Simulation summary

1. YSc2Cu, slab cut parallel to the (110) plane, ca. 8 Å thick, in the ordered crystal's own setting, outermost Sc sites occupied by Hf: optB88-vdW net spin moment 0.01 μ_B/atom
2. HfSnS2Te2 (space group P3m1, No. 156): DFT-LDA electronic DOS in a window of about ±0.4 eV centered on the Fermi energy 0.360 states/eV per atom
3. BiNbO4 (space group P-1): HSE06 hybrid DFT calculated largest gap near E_F 3.959 eV, calculated HOMO-LUMO gap 3.959 eV; vs observed: optical gap 3.36 eV (at an unstated temperature, by diffuse reflectance, on a polycrystal)
4. Sc4RhPd3 (space group P4/mmm), (110) surface, 6.8 Å film: r2SCAN meta-GGA E_surf 1.38 J m-2